DFT results

B substituting for N in rock-salt TiN (Fm-3m) (1 in 16) was studied in PBEsol, where its a equals 4.219 Å, its average distance from the dopant site to its 6 nearest neighbors equals 2.122 Å and its atomic volume change ΔΩ/Ω0 equals 1.049 %.
Within PBEsol, Al substituting for Co (4-fold site) in Co3S4 (Fd-3m) (8.33% Al) is found to have an a of 9.233 Å, an average distance from the dopant site to its 4 nearest neighbors of 2.258 Å and an atomic volume change ΔΩ/Ω0 of 2.791 %.
Sn2GeSeTe2 (P3m1) was studied in PBEsol, where its a equals 4.261 Å and its cell length c equals 10.66 Å.
Within PBE, Rh2O3(II)-type indium oxide is found to have an a of 8.086 Å, a cell parameter along the b axis of 5.593 Å, a cell length c of 5.685 Å, a ρ_calc of 7.172 g/cm^3, an average nearest-neighbor distance of 2.171 Å and an average distance from In to its 6 nearest neighbors of 2.227 Å. In the lab, In2O3 (Pbcn) shows a = 7.929, b = 5.482, c = 5.59 Å (powder, on the paper's own axes). In the lab, In2O3 (bcc, Ia-3) shows a density of 7.18 g/cm³.
Ga substituting for Sn (site 4 of 4) in Sn2S3Se (P3m1) (1 in 12) was studied in PBE+D3(BJ), where its a equals 3.706 Å, its cell length c equals 22.83 Å, its average distance from the dopant site to its 6 nearest neighbors equals 2.501 Å and its atomic volume change ΔΩ/Ω0 equals -2.929 %.
Zn_Ni in Fe3CoNi2 (P4/mmm) (25% Zn doping) was studied in PBEsol, where its a equals 2.473 Å, its cell length c equals 10.73 Å, its average distance from the dopant site to its 12 nearest neighbors equals 2.531 Å and its atomic volume change ΔΩ/Ω0 equals 1.540 %.
Within PBE, HfTiZr2O8 (Fmm2) is found to have an a of 7.158 Å, a cell parameter along the b axis of 7.160 Å and a cell length c of 10.51 Å.
Within rev-vdW-DF2, WSnS2Se2 (P3m1) is found to have an a of 3.437 Å and a cell length c of 12.61 Å.
Within PBEsol, Ge substituting for As in Al2PAs (R3m) (under -1.2% of biaxial strain in the (0001) plane ({111} on the underlying cubic axes), 14.3% Ge) is found to have an a of 3.894 Å, a cell length c of 19.57 Å, an average distance from the dopant site to its 4 nearest neighbors of 2.425 Å and an atomic volume change ΔΩ/Ω0 of 0.730 %.
Within PBEsol, Zn_Si (4-fold site) in CoNiSi4 (R-3m) (1/16 substitution) is found to have an a of 3.781 Å, a cell length c of 18.54 Å, an average distance from the dopant site to its 4 nearest neighbors of 2.385 Å and an atomic volume change ΔΩ/Ω0 of 0.780 %.
F_O (site 2 of 3) in tantalum pentoxide (Cmmm) (20% F doping) was studied in PBE, where its a equals 4.076 Å, its cell parameter along the b axis equals 13.07 Å, its cell length c equals 3.851 Å, its average distance from the dopant site to its 3 nearest neighbors equals 2.221 Å and its atomic volume change ΔΩ/Ω0 equals 3.632 %.
TiVO4 (I-4m2) was studied in PBE, where its a equals 3.780 Å, its cell length c equals 9.584 Å, its ρ_calc equals 3.949 g/cm^3, its average nearest-neighbor distance equals 1.933 Å and its shortest interatomic distance equals 1.927 Å.
Within PBEsol, R8 silicon (biaxially strained by -1% in the (0001) plane) is found to have an a of 9.275 Å and a cell length c of 5.642 Å.
Within PBEsol, BiP6 (P-1) is found to have an a of 3.468 Å, a cell parameter along the b axis of 5.628 Å, a cell length c of 7.174 Å, a ρ_calc of 5.077 g/cm^3, an average nearest-neighbor distance of 2.354 Å and an average distance from Bi to its 6 nearest neighbors of 2.894 Å.
Within PBEsol, Y2Sc3Al2N7 (R3m) is found to have an a of 3.171 Å and a cell length c of 54.25 Å.
Within PBE, PbSbAsO6 (P312) is found to have an a of 5.186 Å, a cell length c of 5.505 Å, a ρ_calc of 6.472 g/cm^3, an average nearest-neighbor distance of 1.977 Å and a shortest interatomic distance of 1.884 Å.
SnZrGe2Si2N8 (Pm) was studied in PBE, where its a equals 8.266 Å, its cell parameter along the b axis equals 3.149 Å and its cell length c equals 8.304 Å.
Ta substituting for Nb in NbWS4 (P-6m2) (25% Ta) was studied in PBE+D3(BJ), where its a equals 3.227 Å, its cell length c equals 12.01 Å, its average distance from the dopant site to its 6 nearest neighbors equals 2.446 Å and its atomic volume change ΔΩ/Ω0 equals 0.094 %.
N substituting for O in Sr2TiGeO6 (Fm-3m) (1 in 24) was studied in PBEsol, where its a equals 7.703 Å, its average distance from the dopant site to its 2 nearest neighbors equals 1.904 Å and its atomic volume change ΔΩ/Ω0 equals 0.578 %.
palladium selenate (C2/c) was studied in PBEsol, where its a equals 7.814 Å, its cell parameter along the b axis equals 6.409 Å, its cell length c equals 7.666 Å and its ∠(a, c) of the conventional cell equals 98.80 degrees. In the lab, it shows a = 8.171, b = 5.286, c = 8.115 Å (single crystal, single-crystal X-ray diffraction, on the paper's own axes).
Within PBEsol, Si_N (next to 3 Al and 1 Ga) in GaAl3N2As2 (R3m) (1/8 substitution) is found to have an a of 3.558 Å, a cell length c of 36.51 Å, an average distance from the dopant site to its 4 nearest neighbors of 2.328 Å and an atomic volume change ΔΩ/Ω0 of 5.236 %.
Nb_Mo (next to 6 Te) in Mo2STe3 (P-3m1) (1/12 substitution) was studied in rev-vdW-DF2, where its a equals 3.443 Å, its cell length c equals 27.32 Å, its average distance from the dopant site to its 6 nearest neighbors equals 2.763 Å and its atomic volume change ΔΩ/Ω0 equals 0.225 %.
Within r2SCAN, MnP-type ruthenium arsenide is found to have an a of 5.700 Å, a cell parameter along the b axis of 3.372 Å, a cell length c of 6.335 Å, a ρ_calc of 9.602 g/cm^3, an average nearest-neighbor distance of 2.453 Å and a shortest interatomic distance of 2.453 Å. As measured, RuAs (Pnma) has a = 5.717, b = 3.338, c = 6.313 Å (powder X-ray diffraction, on the paper's own axes).
Within PBE+D3(BJ), Se_Br (site 2 of 4) in HfZrBr8 (P2) (1/32 substitution) is found to have an a of 6.538 Å, a cell parameter along the b axis of 7.805 Å, a cell length c of 6.688 Å, an average nearest-neighbor distance at the doped site of 2.508 Å and an atomic volume change ΔΩ/Ω0 of -0.115 %.